1. PbCd$_3$Se$_2$S$_2$ (#5), [001], [010] shear strain component = +1.5%: PBEsol avg. NN distance r$_{NN}$ 2.589 Å, shortest center-to-vertex distance in the Cd coordination polyhedron 2.508 Å, longest Cd–X distance (X = first-shell neighbor) 2.681 Å
2. BaCu$_2$Ga intermetallic (#166): r²SCAN basal-plane resistivity due to electron-phonon scattering at 300 K 15.67 μΩ·cm, phonon-limited electrical resistivity ρ$_c$ at 300 K 143.2 μΩ·cm, e-ph coupling constant 0.535, electronic mean free path at T = 300 K 6.336 nm
3. MoVS$_2$Se$_2$ (#156), external pressure of 1 GPa: PBEsol+DMFT maximum PM-phase persistent d-shell moment 0.521 Bohr magnetons, largest instantaneous d-shell magnetic moment 1.842 Bohr magnetons, quasiparticle mass enhancement 1.480
4. CdSe (Fm-3m), at 1 GPa: HSE06 (remark: doubtful) calculated band gap 0.4 eV; vs lab value: CdSe (α, P63mc) at ambient pressure: band gap = 1.74 eV (298 K)
5. TiMoCo$_2$ intermetallic (#65): r²SCAN calculated band gap 0.0 eV
6. barium titanium oxide (Ba$_3$Ti$_2$O$_7$) (#139): G0W0+BSE exciton binding energy (lowest direct state) 0.461 eV, E$_X$ (lowest bright state) 3.194 eV, n at 589 nm including e–h interaction 2.317
7. RuCuAl$_4$ intermetallic (#156): PET-OMAD-S (machine-learned potential) wavenumber of the lowest-lying optical phonon at the Brillouin zone centre (negative if imaginary) 75.25 1/cm
8. TaNbCN (R3m): PBEsol+DMFT maximum PM-phase persistent d-shell moment 0.046 Bohr magnetons, largest instantaneous d-shell magnetic moment 1.639 Bohr magnetons, quasiparticle mass enhancement 1.048
9. GeSi$_7$ (#38): r²SCAN cell volume per atom 20 A^3/atom
10. GaSb$_2$O$_4$Br (#123): vdW-DF calculated E$_g$^dir 1.710 eV
11. potassium lead tin chloride (K$_2$PbSnCl$_6$) (#146): MACE-MPA-0 (machine-learned potential) c$_{44}$ 7.55 GPa, Poisson's ratio (Hill) 0.366, polycrystalline longitudinal sound velocity 2.681 km s⁻¹, shear sound speed (polycrystalline) 1.233 km s⁻¹, Debye temperature Θ$_D$ from the average sound velocity 127.6 K
12. Cd3HgS3Se (R3m): PBEsol electron effective mass m* 0.05 m₀
13. beryllium zinc telluride (BeZnTe$_2$) (#156): WC direction-averaged hole mass m$_h$ (harmonic mean) 0.293 m₀
14. CaPdAuGa$_2$ intermetallic (#119): PET-OMat-S (machine-learned potential) wavenumber of the lowest-lying optical phonon at the Brillouin zone centre (negative if imaginary) 36.86 1/cm
15. Ta$_{10}$MoW intermetallic (#12), -0.75% isotropic strain within the (001) plane: LDA N(E) within ~0.4 eV of E$_F$ 1.113 states/eV per atom
16. zirconium ruthenium carbide (ZrRu$_3$C) (#221): r²SCAN bulk resistivity at room temperature 12 μΩ·cm
17. Nb$_3$CuAu$_2$Zn$_6$ intermetallic (#65): r²SCAN cell volume per atom 15 A^3/atom
18. La2Ni2GeSi (P-6m2): PBEsol compression modulus 97 GPa
19. Sc$_2$PN (#123), external pressure of 4.5 GPa: PET-OMat-S (machine-learned potential) wavenumber of the lowest-lying optical phonon at the Brillouin zone centre (negative if imaginary) -196.8 1/cm
20. BaSbAsO$_6$ (#149), external pressure of 8 GPa: PBEsol cell volume per atom 14 A^3/atom
21. magnesium zinc oxide (Mg$_5$ZnO$_6$) (#187), external pressure of 2 GPa: PBEsol wavenumber of the lowest-lying optical phonon at the Brillouin zone centre (negative if imaginary) 117.8 1/cm, lattice thermal conductivity (κ$_{xx}$ + κ$_{yy}$ + κ$_{zz}$)/3 at 300 K 29.95 W/m·K, lattice thermal conductivity perpendicular to the c axis at 300 K 28.68 W/m·K, lattice thermal conductivity κ$_L$ along c at 300 K 32.49 W/m·K, mean κ$_{lat}$ of the monoisotopic crystal at T = 300 K 31.27 W/m·K
22. wurtzite HgS: PBEsol highest Γ-point phonon frequency of the simulation cell 283.9 1/cm
23. Cd$_2$Hg$_2$SeTe$_3$ (#160): PET-OMAD-S (machine-learned potential) isotropic shear modulus μ (Hill approximation) 11.90 GPa, modulus of elasticity (Hill average) 32.64 GPa, c$_{11}$ 62.31 GPa, c$_{12}$ 33.86 GPa, c$_{13}$ 30.68 GPa, c$_{33}$ 66.07 GPa
24. ferroselite (FeSe$_2$), external pressure of 2 GPa: LDA cell volume per atom 15 A^3/atom; vs lab value: FeSe2 (Pnnm) at ambient pressure: volume = 16.58 Å³/atom (diffraction)